Zr2Al4C5 (space group R-3m) by r²SCAN → volume 12.0 Å³ per atom [lab value: Zr2Al4C5 (R3m): volume = 11.86 Å³/atom (diffraction)]
SrLaMgHfO5F (space group P21) by HSE06 → theoretical least direct gap 6.40 eV, density 6.60 g/cm³, energy above competing phases 85 meV/atom
KNi2AlO6 (space group R-3) by r2SCAN+U → bulk modulus 76 GPa
CrC16S7F48 (space group P1) by r2SCAN+rVV10 → formation energy -1.20 eV per atom
Zn6GaHfSnO4N5 (space group Cc) by HSE06 → theoretical least direct gap 2.02 eV, density 6.47 g/cm³
Nd2AgHg3 (space group Fmmm), neutral V_Hg by r²SCAN (remark: 4f moments left out) → change of the net moment by a vacancy -0.27 μB
Li3Ag2AuGa4Al2O12 (space group C2/m), Zn_Ga by the study of a defect (r2SCAN, against HSE06's band edges) → defect's formation energy in mid-gap, under the growth that favours it -0.22 eV
γ-indium(III) selenide (11-20) surface by r2SCAN+rVV10 (remark: a learned potential puts a cut that couldn't be used 0.11 J/m² lower) → semilocal electron affinity 4.53 eV, semilocal ionisation energy 6.06 eV [lab value: In2Se3 (α): electron affinity = 3.6 eV (nanostructure, 57 nm thick nanosheet)]